{"formula": "monoclinic K2 Mg1 Np2 S6", "sg": "C2/m, #12", "xc": "hybrid DFT (HSE06)", "calculated smallest valence-to-conduction band separation at the same k-point [eV]": 2.60}
{"formula": "rhombohedral Br6 Ca2 Sn1", "sg": "R-3m, #166", "xc": "hybrid DFT (HSE06)", "calculated smallest valence-to-conduction band separation at the same k-point [eV]": 3.26, "calculated band-gap energy (incl. SOC) [eV]": 2.97, "calculated minimum direct band gap with spin-orbit coupling [eV]": 3.17}
{"formula": "monoclinic In2 K2 Mn1 O6", "sg": "C2/m, #12", "xc": "hybrid DFT (HSE06)", "calculated smallest valence-to-conduction band separation at the same k-point [eV]": 3.92}
{"formula": "monoclinic I4 Pb1 Sn1", "sg": "C2/m, #12", "xc": "hybrid DFT (HSE06)", "calculated smallest valence-to-conduction band separation at the same k-point [eV]": 2.55, "calculated band-gap energy (incl. SOC) [eV]": 1.99, "calculated minimum direct band gap with spin-orbit coupling [eV]": 1.99}
{"formula": "Co2O3", "sg": "R-3c", "experiment": "Co2O3 (phase not stated): band gap 1.8 eV (approximate value)", "xc": "hybrid DFT (HSE06)", "calculated smallest valence-to-conduction band separation at the same k-point [eV]": 3.73, "calculated band-gap energy (incl. SOC) [eV]": 3.64}
{"formula": "tetragonal Cr1 F4 Sr1", "sg": "I4/mcm, #140", "xc": "GW (G0W0@r²SCAN)", "calculated smallest valence-to-conduction band separation at the same k-point [eV]": 6.13, "calculated band-gap energy (incl. SOC) [eV]": 5.55, "energy separation between the spin-up and spin-down valence band maxima [eV]": 4.61, "energy separation between the spin-up and spin-down conduction band minima [eV]": 0.59, "quasiparticle weight at the valence band maximum": 0.77, "Z factor at the conduction band edge": 0.86}
{"formula": "Al2O3", "sg": "P21/c", "experiment": "Al2O3 (phase not stated): band gap 8.8 eV (approximate); Al2O3 (α, R-3c): band gap 8.8 eV (direct)", "xc": "hybrid DFT (HSE06)", "calculated smallest valence-to-conduction band separation at the same k-point [eV]": 6.21, "calculated band-gap energy (incl. SOC) [eV]": 6.21}
{"formula": "triclinic F6 H1 Rb1 Ru1", "sg": "P1, #1", "xc": "hybrid DFT (HSE06)", "calculated smallest valence-to-conduction band separation at the same k-point [eV]": 2.72}
{"formula": "orthorhombic Cd1 O2 Rb2", "sg": "Pbcn, #60", "xc": "DFT (r2SCAN)", "calculated smallest valence-to-conduction band separation at the same k-point [eV]": 1.87}
{"formula": "RbNaTcF6", "sg": "P-31c", "xc": "hybrid DFT (HSE06)", "calculated smallest valence-to-conduction band separation at the same k-point [eV]": 5.91}
{"formula": "mcconnellite (cuprous chromite)", "experiment": "smallest direct gap 3.24 eV (powder, 295 K, diffuse reflectance)", "xc": "hybrid DFT (HSE06)", "calculated smallest valence-to-conduction band separation at the same k-point [eV]": 3.50}
{"formula": "HgGaSbTe", "sg": "R3m", "xc": "hybrid DFT (HSE06)", "calculated smallest valence-to-conduction band separation at the same k-point [eV]": 0.23, "calculated band-gap energy (incl. SOC) [eV]": 0.00}